We ran PET-OMat-S (machine-learned potential) on MoZrN2 (R-3m, #166) and found that its VRH shear modulus G is 74.40 GPa, its Hill Young's modulus EH is 205.4 GPa, its c11 is 401.7 GPa, its c12 is 288.5 GPa, its c13 is 187.2 GPa and its c33 is 456.0 GPa.

When SnMnCu2O4 (I-42m, #121) is calculated with DFT-LDA (remark: doubtful), the DOS within ~0.2 eV of EF is 0.367 states/eV per atom and the spin polarization P close to the Fermi level is 66.46 %.

We ran DFT-LDA on AlBN2 (Pmm2, #25) (at 3 GPa) and found that its electron effective mass m* is 0.47 m0.

When GaAuI4 (C2/m, #12) (at 3 GPa) is calculated with PBE+D3(BJ) (remark: doubtful), the mean nearest-neighbour distance is 2.624 angstrom.

We ran PET-OMat-S (machine-learned potential) on GaAlAs2 (P3m1) (at 1 GPa) and found that its cell volume per atom is 23.3 Å3/atom.

We ran r2SCAN meta-GGA on SrCaNF (R3m, #160) (+1% biaxial strain in the (0001) plane, other dimensions held) and found that its strain energy is 1.597 meV/atom and its mean in-plane stress (negative in compression) is 1.728 GPa.

We ran PET-OMat-S (machine-learned potential) on Ge5SSe2Te2 (Cm, #8) and found that its cell volume per atom is 25.3 Å3/atom.

When zinc-blende BeS (F-43m) is calculated with SCAN (remark: without LO-TO splitting), the highest optical phonon frequency at Γ is 551 cm⁻¹.

We ran DFT (PBE) on AlIn5P6 (P-4m2, #115) (-2.4% uniaxial strain along [001]) and found that its mh* (harmonic average over directions) is 0.170 m0, its strain energy is 2.583 meV/atom and its σ (uniaxial, tension positive) is -1.321 GPa.

We ran DFT-LDA on GaB3N2As2 (Pmm2, #25) and found that its cell volume per atom is 13.2 Å3/atom.

When RuSe2 (Pnnm) (-2.4% uniaxial strain along [010], other dimensions held) is calculated with GW (G0W0 from PBE), the calculated bandgap is 0.75 eV. When unstrained RuSe2 (Pa-3) is measured, the band gap is 0.9 eV.

We ran r2SCAN meta-GGA on InGaAlAs3 (Imm2) and found that its mh* (harmonic average over directions) is 0.147 m0.

When PtVSi (F-43m, #216) (on the lattice of VRuSi) is calculated with PET-OMat-S (machine-learned potential) (remark: without LO-TO splitting), the highest optical phonon frequency at Γ is 314 cm⁻¹.

When SnMn3C (Pm-3m, #221) (-1.2% biaxial strain in the (111) plane) is calculated with MACE-MPA-0 (machine-learned potential), the strain energy is 2.242 meV/atom and the mean in-plane stress (negative in compression) is -2.473 GPa.

We ran DFT (PBE) on rock-salt PbSe (Fm-3m) and found that its bulk elastic modulus is 47 GPa. Experimentally, it has a bulk modulus of 54.1 GPa (298 K).

We ran PBE0 on Pb2Mg2TeSe3 (R3m, #160) and found that its calculated direct band gap is 2.328 eV.

When TiSi3O8 (C2, #5) is calculated with MACE-MPA-0+D3(BJ) (machine-learned potential), the cell volume per atom is 16.1 Å3/atom.

When Ca3Ti2SnO9 (Amm2) is calculated with MACE-MPA-0 (machine-learned potential), the E_form is -2.94 eV atom⁻¹.

When SiC (P3m1, #156) (+3% uniaxial strain along [0001]) is calculated with r2SCAN meta-GGA, the electron effective mass m* is 0.35 m0. Experiment gives unstrained SiC (phase not stated) an electron mass of 0.6 m_e (mean value).

When cubic CdMn7O12 is calculated with PBE+U, the net spin moment is 1.35 Bohr magnetons per atom.

When anatase-type SnO2 is calculated with HSE06 hybrid DFT, the calculated bandgap is 2.87 eV. Measurements on SnO2 (rutile, P42/mnm) find a band gap of 3.8 eV (powder, UV-vis-NIR diffuse reflectance).

When CrPdO2 (C2/m, #12) (-1.5% uniaxial strain along [010]) is calculated with DFT-LDA, the DOS within ~0.4 eV of EF is 0.374 states/eV per atom, the maximum atom-resolved spin moment is 1.974 μ_B, the strain energy is 1.896 meV/atom and the σ (uniaxial, tension positive) is -3.890 GPa. Experiment gives unstrained CrPdO2 (delafossite, R-3m) an ordered moment of 2.2 μB (single crystal, for Cr, 2 K, single-crystal neutron diffraction).

When Cs2Cr2Sb2O7 (C2/m) is calculated with PBE+U, the a-axis length is 10.17 angstrom, the b-axis length is 6.306 angstrom, the unit cell dimension c is 8.966 angstrom and the interaxial angle β in the conventional cell is 91.30 degrees.

We ran DFT-LDA on ordered CdSe0.5Te0.5 (P4/nmm, #129) (started as Pmn21) (remark: doubtful: it includes the strain energy of another functional's geometry) and found that its ΔE relative to P4/nmm is 0.15 meV/atom.